In experiments on CdCr2S4 (Fd-3m), the highest zone-centre phonon is 396 cm⁻¹ (cubic spinel, single crystal, Raman scattering).
Task: estimate the DFT-PBEsol result for spinel CdCr2S4 (space group Fd-3m) (remark: without LO-TO splitting).
Answer: highest Γ-point phonon frequency 382 cm^-1